First-principles data

As measured, BN (P63/mmc) at ambient pressure has a volume of 9.04 Å³/atom (diffraction). r2SCAN+rVV10 gives h-BN (at 4 GPa) a volume of 8.1 Å³/atom.
PBEsol predicts that KClF<sub>6</sub> (No. 148) ([11-20] axis strained uniaxially by +2.25%) has a lowest optical phonon at the zone centre (negative if imaginary) of 33.56 cm⁻¹, a mean electronic relative permittivity of 2.428 and a long-wavelength refractive index (mean over directions) of 1.558.